Computed values

Q: What does PET-MAD-S 1.6 (machine-learned potential) give for Pb2SSe in R-3m (+1.5% (0001) biaxial strain, out-of-plane dimension fixed)?
A: The minimum optical phonon frequency ω_min at the Γ point (imaginary modes negative) is 31.03 cm^-1.

Task: estimate the MACE-MPA-0 (machine-learned potential) result for Mo2Ni in P-3m1.
Answer: minimum optical phonon frequency ω_min at the Γ point (imaginary modes negative) 20.41 cm^-1

Q: What does LDA give for HfSnO4 in Cmmm?
A: The minimum optical phonon frequency ω_min at the Γ point (imaginary modes negative) is 101.2 cm^-1.

In experiments on SiO2 (P6222), the refractive index is 1.54 (high (β) quartz, at 589 nm, mean over directions, high-temperature form) and the size of the birefringence is 0.0076 (high quartz (α-quartz in the source's naming), high-temperature phase, stable above 575 C). In experiments on SiO2 (α-quartz, P3121), the electronic permittivity is 2.4.
Q: What does r2SCAN give for SiO2 in P6222?
A: The minimum optical phonon frequency ω_min at the Γ point (imaginary modes negative) is -74.08 cm^-1, the mean electronic dielectric constant ε∞ is 2.274, the directionally averaged long-wavelength refractive index is 1.508 and the birefringence Δn (ne − no) is 0.007.

Task: estimate the r2SCAN result for MgZnO2 in Cmmm (-1.6% biaxial strain in the (001) plane).
Answer: minimum optical phonon frequency ω_min at the Γ point (imaginary modes negative) 62.60 cm^-1

Q: What does PET-MAD-S 1.6 (machine-learned potential) give for pyrite-type PtBi2?
A: The minimum optical phonon frequency ω_min at the Γ point (imaginary modes negative) is 41.54 cm^-1.

Task: estimate the CHGNet 0.3.0 (machine-learned potential) result for a nanosheet of WTe2 (in-plane strain: -0.8%, biaxial).
Answer: minimum optical phonon frequency ω_min at the Γ point (imaginary modes negative) 90.25 cm^-1

Task: estimate the RPBE result for MgSnN2 in P3m1 (under 16 GPa).
Answer: minimum optical phonon frequency ω_min at the Γ point (imaginary modes negative) 108.9 cm^-1

Task: estimate the PET-OMat-S (machine-learned potential) result for GeSi3O8 in Immm (+6.75% [010]/[100] shear strain).
Answer: minimum optical phonon frequency ω_min at the Γ point (imaginary modes negative) 180.6 cm^-1

Task: estimate the PET-OMat-S+D3(BJ) (machine-learned potential) result for Al2PAs in R3m.
Answer: minimum optical phonon frequency ω_min at the Γ point (imaginary modes negative) 80.47 cm^-1

When unstrained RbBr (Fm-3m) is measured, the electronic permittivity is 2.33 and the refractive index is 1.553 (powder, at 589 nm, grain immersion in white light).
Task: estimate the PBEsol+D3(BJ) result for RbBr in Pm-3m ((001) biaxial strain, ε = -2%).
Answer: minimum optical phonon frequency ω_min at the Γ point (imaginary modes negative) 97.68 cm^-1, mean electronic dielectric constant ε∞ 3.174, directionally averaged long-wavelength refractive index 1.782 and birefringence Δn (ne − no) 0.003

Q: What does LDA give for SnPbO2 in P4mm?
A: The minimum optical phonon frequency ω_min at the Γ point (imaginary modes negative) is 101.4 cm^-1.

Task: estimate the PET-OMAD-S (machine-learned potential) result for Nb3VCN3 in Pmm2.
Answer: minimum optical phonon frequency ω_min at the Γ point (imaginary modes negative) -109.2 cm^-1

Task: estimate the MACE-MPA-0 (machine-learned potential) result for CoPdGe in P3m1.
Answer: minimum optical phonon frequency ω_min at the Γ point (imaginary modes negative) 76.98 cm^-1

Task: estimate the PBEsol result for MgZnTe2 in P3m1.
Answer: minimum optical phonon frequency ω_min at the Γ point (imaginary modes negative) 35.16 cm^-1

Q: What does MACE-MPA-0 (machine-learned potential) give for Mg2SiO4 in P-3m1 (-1% uniaxial strain along [0001])?
A: The minimum optical phonon frequency ω_min at the Γ point (imaginary modes negative) is 140.8 cm^-1.

Q: What does optB88-vdW give for rutile RuO2 (-0.5% uniaxial deformation along [001])?
A: The minimum optical phonon frequency ω_min at the Γ point (imaginary modes negative) is 160.9 cm^-1.

Q: What does PBEsol give for CrB-type NiB (+1.5% strain along [001], no Poisson relaxation)?
A: The minimum optical phonon frequency ω_min at the Γ point (imaginary modes negative) is 198.9 cm^-1.

Q: What does PET-MAD-S 1.6 (machine-learned potential) give for Y2Al2BN5 in R3m?
A: The minimum optical phonon frequency ω_min at the Γ point (imaginary modes negative) is -325.1 cm^-1.

Task: estimate the PBE result for RhIrO4 in Cmmm.
Answer: minimum optical phonon frequency ω_min at the Γ point (imaginary modes negative) 121.0 cm^-1

Q: What does r2SCAN give for KBiTe2 in R-3m ((0001) biaxial strain, ε = +1.6%)?
A: The minimum optical phonon frequency ω_min at the Γ point (imaginary modes negative) is 53.71 cm^-1, the mean electronic dielectric constant ε∞ is 10.23 and the directionally averaged long-wavelength refractive index is 3.199.

Q: What does PBE give for CsLaS2 in R-3m (+3% (0001) biaxial strain, out-of-plane dimension fixed)?
A: The minimum optical phonon frequency ω_min at the Γ point (imaginary modes negative) is 49.23 cm^-1.

Task: estimate the LDA result for Hg2STe in P-4m2.
Answer: minimum optical phonon frequency ω_min at the Γ point (imaginary modes negative) 17.59 cm^-1

Q: What does PBEsol give for Zn2SSe in P-4m2?
A: The minimum optical phonon frequency ω_min at the Γ point (imaginary modes negative) is 69.46 cm^-1.

Task: estimate the PET-OMAD-S (machine-learned potential) result for SnSiGe2 in P3m1 (+2% biaxial strain in the (0001) plane).
Answer: minimum optical phonon frequency ω_min at the Γ point (imaginary modes negative) 53.36 cm^-1

Q: What does PBEsol give for ScF3 in P-3m1 (at 12 GPa)?
A: The minimum optical phonon frequency ω_min at the Γ point (imaginary modes negative) is 185.9 cm^-1.

Q: What does SevenNet-l3i5 (machine-learned potential) give for a nanosheet of SnSe2?
A: The minimum optical phonon frequency ω_min at the Γ point (imaginary modes negative) is 96.05 cm^-1.

Task: estimate the PET-OMat-S (machine-learned potential) result for body-centered tetragonal ZnO (-2.25% strain along [100], no Poisson relaxation).
Answer: minimum optical phonon frequency ω_min at the Γ point (imaginary modes negative) 45.76 cm^-1

Task: estimate the MACE-MPA-0 (machine-learned potential) result for MgSiO3 in C2/m ((100) biaxial strain, ε = -3%).
Answer: minimum optical phonon frequency ω_min at the Γ point (imaginary modes negative) 110.6 cm^-1

Q: What does PBEsol give for Al2O3 in R3m (+2.4% strain along [0001], no Poisson relaxation)?
A: The minimum optical phonon frequency ω_min at the Γ point (imaginary modes negative) is 218.8 cm^-1.

Task: estimate the LDA result for Sn2SSe in R-3m.
Answer: minimum optical phonon frequency ω_min at the Γ point (imaginary modes negative) 51.62 cm^-1

Q: What does rigid-ion Morse (force field) give for TiSiO4 in C2?
A: The minimum optical phonon frequency ω_min at the Γ point (imaginary modes negative) is 13.69 cm^-1.